First-principles data

ReMoSe4, 2D form
functional: r2SCAN meta-GGA
vacuum work function: 4.42 eV

CdSe (space group F-43m), constrained to the CdS lattice
functional: PET-OMAD-S (machine-learned potential)
bulk elastic modulus: 92 GPa
observed: unstrained CdSe (wurtzite, P63mc): bulk modulus 53 GPa

BiScO3 (space group P4mm)
functional: LAK
remark: doubtful: it includes the strain energy of another functional's geometry
formation energy: -2.51 eV atom⁻¹

Cd3ZnN (space group Pm-3m)
functional: DFT (PBE)
minimum optical phonon frequency ω_min at the Γ point (imaginary modes negative): -39.48 cm-1

Be4TeO7 (space group F-43m), at 12 GPa
functional: DFT (PBE)
computed bandgap: 1.93 eV

zinc blende BP
functional: DFT-LDA
computed smallest valence-to-conduction band gap at the same k-point: 3.470 eV
observed: BP (F-43m): smallest direct gap 4.25 eV (film, photo- and electroreflectance)

AlB2-type HfB2 (space group P6/mmm)
functional: DFT (PBEsol)
minimum optical phonon frequency ω_min at the Γ point (imaginary modes negative): 452.0 cm-1

ordered Sc0.5In0.5N (space group P4/mmm), uniaxial [110] strain of -3%
functional: SevenNet-l3i5+D3(BJ) (machine-learned potential)
remark: without LO-TO splitting
highest-frequency Γ mode without LO–TO splitting: 476 cm-1

Ga2S3 (space group R-3c), +3.6% (0001) biaxial strain, out-of-plane dimension fixed
functional: CHGNet 0.3.0 (machine-learned potential)
minimum optical phonon frequency ω_min at the Γ point (imaginary modes negative): -51.15 cm-1

CoPd3AgCd3 (space group P4mm)
functional: PET-OMat-S (machine-learned potential)
elastic constant C44: 42.84 GPa

ScMnCo (space group Imma), +3.38% shear, axes [010] and [001]
functional: DFT (PBE)
remark: not the ground state
electronic DOS in a window of about ±0.2 eV centered on the Fermi energy: 0.918 states/eV per atom
spin polarization around the Fermi energy: 5.50 %
largest atomic spin magnetic moment: 0.904 μ_B

Mo3VS8 (space group Imm2)
functional: PBE+D3(BJ)
cell volume per atom: 17.0 Å^3/atom